## TiN [P63/mmc]
GGA-PBEsol results
atomic volume: 9 A^3/atom
expt.: TiN (Fm-3m): volume = 9.49 Å³/atom (diffraction)

## NbBiK₂O₆ [Fm-3m, No. 225]
r²SCAN results
average electron effective mass: 0.24 m0

## V₂LiO₄ [Imma, No. 74]
PBE+U results
maximum atom-resolved spin moment: 1.490 μB

## ordered LiTa₀.₅Nb₀.₅O₃ [Pmm2, No. 25]
SevenNet-l3i5 (machine-learned potential) results
Hill shear modulus: 56.84 GPa
E_Hill: 146.7 GPa
Poisson's ratio (Voigt–Reuss–Hill average): 0.291
polycrystalline P-wave velocity: 6.252 km s⁻¹
transverse sound velocity vt of the polycrystalline aggregate: 3.397 km s⁻¹
Debye temperature ΘD from the average sound velocity: 480.7 K

## Sn₂CdY [Amm2, No. 38]
PET-MAD-S 1.6 (machine-learned potential) results
remark: without LO-TO splitting
ω_max(Γ): 183 cm⁻¹

## Na3PaF8 [I4/mmm], -1.2% uniaxial strain along [001]
GGA-PBEsol results
remark: doubtful: two programs disagree under PBEsol
directionally averaged hole effective mass (harmonic mean): 3.204 m0

## ordered K₁.₅Na₀.₅TeO₃ [P-3, No. 147]
GGA-PBEsol results
atomic volume: 18 A^3/atom

## cubic perovskite CsCdF3 [Pm-3m]
r²SCAN results
remark: doubtful
directionally averaged hole effective mass (harmonic mean): 1.085 m0

## AlVO4 [I-4m2], -0.5% biaxial strain in the (100) plane
PW91 results
atomic volume: 10 A^3/atom

## Al₅WTi₂ [Pmm2, No. 25]
PET-OMAD-S (machine-learned potential) results
bulk modulus B: 123 GPa

## SnHf₃O₈ [I-42m, No. 121]
GGA-PBEsol results
density: 9.839 g/cc
average nearest-neighbour interatomic distance: 2.031 Å
a-axis lattice constant: 5.042 Å
c-axis length: 10.38 Å
mean distance between the tin site and the 4 closest atoms: 1.986 Å

## Nb₅VN₆ [P-6m2, No. 187], +1% biaxial strain in the (11-20) plane
GGA-PBE results
density of electronic states g(E) within roughly 0.4 eV on either side of the Fermi level: 0.278 states/eV per atom
strain energy Es: 3.970 meV atom⁻¹
mean biaxial stress (tension positive): 6.156 GPa